DFT results

compound  space group  case  method  remark  atomic volume [Å^3/atom]  lab value
orthorhombic ZnHgBeS3  No. 44  -  r2SCAN  -  20  -
rhombohedral CuPdSr2  No. 160  -  LDA  -  30  -
tetragonal Sc2Sb  No. 129  -  PET-OMAD-S (machine-learned potential)  -  22  volume 23.09 Å³/atom (293 K, diffraction)
rhombohedral Ga4HgP4Se  No. 160  -  MS0  -  22  -
monoclinic Co3FeCa2Si2P2  No. 5  -  r2SCAN  -  14  -
γ′-Co3Ti  -  biaxially strained by -0.75% in the (001) plane  PBEsol  doubtful: the cells may be in different spin or electronic states, so their differences needn't come from the stated change  11  unstrained Co3Ti (Pm-3m): volume 11.80 Å³/atom (diffraction)
monoclinic SnSi2O6  No. 5  -  SCAN+rVV10  -  14  -
monoclinic Nb3Ta3As3Sb2P  No. 5  biaxially strained by -0.75% in the (001) plane  r2SCAN  -  18  -
monoclinic Al5Sb3As2  No. 8  -  HSE06  -  27  -
cubic OsTaLiSi  No. 216  -  MS0  -  14  -
cubic TlLi3  No. 225  -  HSE06  -  18  volume 18.55 Å³/atom (diffraction)
rhombohedral GaInN2  No. 166  biaxially strained by +1.6% in the (10-10) plane  r2SCAN  -  11  -
orthorhombic Co2YGeAs  No. 42  -  PET-OMat-S (machine-learned potential)  -  16  -
hexagonal Cu3As  No. 182  -  r2SCAN  -  15  Cu3As (P-3c1): volume 13.48 Å³/atom (diffraction)
cubic Cu3Li  No. 221  -  HSE06  -  12  -
TiWN2  Pmmn  -  PET-OMat-S (machine-learned potential)  -  10  -
tetragonal PtNaPO4  No. 140  -  MACE-MPA-0+D3(BJ) (machine-learned potential)  -  14  -
cubic K2S  No. 225  [111] axis strained uniaxially by +2%  WC  -  33  unstrained K2S (Fm-3m): volume 33.65 Å³/atom (diffraction)
Ca4Au4As3P  Fmm2  -  r2SCAN+SOC  -  22  -
tetragonal Al2GaAs2P  No. 119  -  r2SCAN  -  22  -
CdI2-type HfS2  -  pressure: 2 GPa  rVV10  -  22  -
triclinic As2TeSeCl2  No. 2  -  PET-OMat-S+D3(BJ) (machine-learned potential)  -  26  -
rhombohedral Pb3SrS4  No. 166  [1-100] axis strained uniaxially by +0.5%  r2SCAN+rVV10  -  27  -
rhombohedral HgCd2Mg2Te5  No. 160  -  HSEsol+SOC  -  34  -
rhombohedral BiLiS2  No. 166  biaxially strained by -1.5% in the (0001) plane  r2SCAN  -  21  -
NaCaLuH6  P-6  -  HSE06  -  11  -
rhombohedral RhV3Hf2  No. 166  -  PBEsol  -  16  -
orthorhombic Pd2B  No. 58  biaxially strained by -2.4% in the (100) plane  r2SCAN  -  13  unstrained Pd2B (Pnnm): volume 12.47 Å³/atom (diffraction)
orthorhombic Pt2GeSi  No. 31  -  AM05  -  15  -
Ti2Al  P63/mmc  -  HSE06  -  16  -
orthorhombic In2AgNi2Pd  No. 65  -  PBEsol  -  17  -
orthorhombic ZnCoHf  No. 63  [100] axis strained uniaxially by -0.75%  HSE06  -  15  -